Simulation summary

compound & space group & system & method & remark & result & experimental value \\
\hline
tetragonal BiNaO6Zr2 & P4/mmm, #123 & - & DFT-PBE & doubtful & directionally averaged hole effective mass (harmonic mean) 1.690 m₀ & - \\
rhombohedral AuInSeTe & R3m, #160 & - & DFT-PBEsol & - & mass density 7.276 g/cc; average distance from each atom to its closest neighbor 2.627 Å; a 4.387 Å; lattice constant c 21.30 Å; mean first-shell distance at the In site 2.567 Å & - \\
MnVO4 & Pmn21 & +6.75% shear strain between [100] and [001] & PET-OMat-S (machine-learned potential) & - & energy relative to the unstrained structure 8.952 meV atom⁻¹; shear stress 3.776 GPa & - \\
LaMn2Li3 & P6/mmm & - & MACE-MPA-0 (machine-learned potential) & not the ground state; without LO-TO splitting & highest optical phonon frequency at Γ 471 cm^-1 & - \\
hexagonal HfSi2W & P-6m2, #187 & - & DFT-PBE & - & elastic modulus C13 156.7 GPa; elastic modulus C33 286.0 GPa; elastic modulus C44 130.9 GPa; νH 0.293; longitudinal acoustic velocity (polycrystalline average) 4.940 km/s; transverse wave speed cT in a polycrystalline solid 2.673 km/s & - \\
In2SSe & - & nanosheet & optB88-vdW & - & ionization potential (IP) 6.39 eV & - \\
Hf4S3Se2Te3 & - & nanosheet, +2% equibiaxial in-plane strain & PET-MAD-S 1.6 (machine-learned potential) & - & energy relative to the unstrained structure 7.105 meV atom⁻¹; average in-plane stress (tensile positive) 1.307 N/m & - \\
monoclinic Li2MgGeO4 (lithium magnesium germanate) & C2/m, #12 & - & HSE06@PBE & - & calculated band-gap energy 5.28 eV & Li2MgGeO4 (orthorhombic Pmn2_1, Pmn21): band gap 5.47 eV (powder, 300 K, diffuse reflectance spectroscopy) \\
B1 strontium telluride & - & under biaxial strain of +3% in the (001) plane & HSE06@PBE & - & calculated smallest valence-to-conduction band gap at the same k-point 3.271 eV & unstrained SrTe (Fm-3m): smallest direct gap 3.6 eV (optical spectroscopy) \\
monoclinic AlAsGaN & Pm, #6 & - & DFT-PBE & - & mean first-shell distance at the Al site 1.956 Å & - \\
HfTiS2Se2 & - & sheet, +1% biaxial strain in its plane & DFT-PBEsol & - & work function 5.53 eV & - \\
tetragonal Ba3O9SnZr2 & P4/mmm, #123 & at p = 4 GPa & rigid-ion Morse (force field) & - & volume 14.2 A^3/atom & - \\
orthorhombic CdHgSSe & Pmm2, #25 & - & DFT-PBE & doubtful: it includes the strain energy of another functional's geometry & formation energy from the elements -0.39 eV per atom & - \\
orthorhombic Ta2O5 (tantala) & Pmmn, #59 & -2.25% (100) biaxial strain, out-of-plane dimension fixed & rev-vdW-DF2 & - & directionally averaged hole effective mass (harmonic mean) 1.958 m₀ & - \\
2H-tungsten diselenide & - & at p = 6 GPa & PBE+D3(BJ) & - & volume 18.3 A^3/atom & WSe2 (P63/mmc) at ambient pressure: volume 20.15 Å³/atom (diffraction) \\
CdHgZn2S4 & P3m1 & +2% biaxial strain in the (0001) plane & PET-MAD-S 1.6 (machine-learned potential) & - & energy relative to the unstrained structure 5.747 meV atom⁻¹; average of the two in-plane principal stresses (tension taken as positive) 1.994 GPa & - \\
BrIPb & - & nanosheet & DFT-PBEsol & doubtful & ionization potential (IP) 6.73 eV & - \\
Y2AgGa & P4/mmm & at 3 GPa & WC & - & density of states within about 0.2 eV of the Fermi energy 0.645 states/eV per atom; ⟨vF⟩ 3.482 10⁵ m/s & - \\
tetragonal GeN8Sn5 & I-4, #82 & - & DFT-r2SCAN & doubtful: it includes the strain energy of another functional's geometry & formation energy from the elements 0.20 eV per atom & - \\
orthorhombic ZrTe2 (zirconium ditelluride) & Cmce, #64 & - & DFT (LDA) & - & volume 29.6 A^3/atom & - \\
GaTe & - & sheet, +3% uniaxial strain in its plane, at right angles to a shortest lattice vector & DFT-PBE & - & average distance from each atom to its closest neighbor 2.592 Å; thickness d from the bottommost to the topmost atom 4.976 Å; distance from gallium to the closest atom in its first coordination shell 2.473 Å; maximum distance from Ga to its first-shell neighbors 2.738 Å; resulting in-plane strain in the transverse direction -0.563 % & - \\
rhombohedral Fe3Ir3Pd & R3, #146 & - & PET-OMat-S (machine-learned potential) & - & volume 13.6 A^3/atom & - \\
trigonal Mg4Se9Ta2 & P-3c1, #165 & - & MACE-MPA-0 (machine-learned potential) & - & Hill shear modulus 15.36 GPa; Young's modulus (Voigt–Reuss–Hill average) 41.83 GPa; elastic modulus C11 79.57 GPa; elastic modulus C12 39.27 GPa; elastic modulus C13 32.07 GPa; elastic modulus C33 85.82 GPa & - \\
LiBr & Fm-3m & on the lattice of LiCl & RPBE & - & calculated band-gap energy 5.79 eV & unstrained LiBr (rock salt, Fm-3m): band gap 7.6 eV (mostly low-temperature values) \\
hexagonal Fe4HfTa & P6_3mc, #186 & under biaxial strain of -1.5% in the (0001) plane & DFT-PBE & - & out-of-plane strain normal to (0001) 1.074 % & - \\
Zr2Fe3Ge & P63/mmc & -3.6% biaxial strain in the (0001) plane, other dimensions held & DFT (LDA) & - & density of states within about 0.4 eV of the Fermi energy 0.824 states/eV per atom; electron spin polarization in an energy window around EF -13.08 %; highest spin magnetic moment among all atomic sites 1.203 Bohr magnetons; energy relative to the unstrained structure 59.67 meV atom⁻¹; average of the two in-plane principal stresses (tension taken as positive) -20.91 GPa & - \\
In6TeSe2S3 & Cm & -3.6% uniaxial strain along [100] & PET-MAD-S 1.6+D3(BJ) (machine-learned potential) & - & volume 28.4 A^3/atom & - \\
Ba2BiSbS6 & Fm-3m & - & PET-OMat-S (machine-learned potential) & - & formation energy from the elements -0.86 eV per atom & - \\
MoVP2I2 & P-6m2 & at 1 GPa & DFT-PBEsol & - & calculated band-gap energy 0.00 eV & - \\
orthorhombic AgNiRu & Fmm2, #42 & - & DFT-r2SCAN & - & calculated band-gap energy 0.00 eV & - \\
trigonal Ga3InS2Se2 & P3m1, #156 & at p = 4 GPa & optB86b-vdW & - & conduction-band effective mass 0.36 m₀ & - \\
W3MoO12 & Amm2 & - & PET-MAD-S 1.6 (machine-learned potential) & without LO-TO splitting & highest optical phonon frequency at Γ 1022 cm^-1 & - \\